Calculated properties

CaLa2TiO6 (space group P21/c) by MACE-MPA-0 (machine-learned potential) (remark: without LO-TO splitting) => highest zone-center phonon frequency 638 cm⁻¹
AgBiEu (space group P6$_{3}$/mmc), +1% (0001) biaxial strain by PBEsol => lattice constant a 4.910 Å, lattice constant c 7.659 Å, density 9.736 g/cm³, mean distance to the nearest neighbour 3.030 Å, shortest distance from Bi to its first shell of neighbours 2.835 Å, longest distance from Bi to its first shell of neighbours 2.835 Å [lab value: unstrained AgBiEu (P63/mmc): a = 4.877, c = 8.139 Å (diffraction)]
O$_{6}$Sr$_{2}$TiZr (space group Fm$\bar{3}$m) by PBE (remark: without LO-TO splitting) => highest zone-center phonon frequency 814 cm⁻¹
Co$_{3}$Cu$_{3}$FeW (space group P$\bar{4}$m2) by MACE-MPA-0 (machine-learned potential) => formation energy 0.2 eV per atom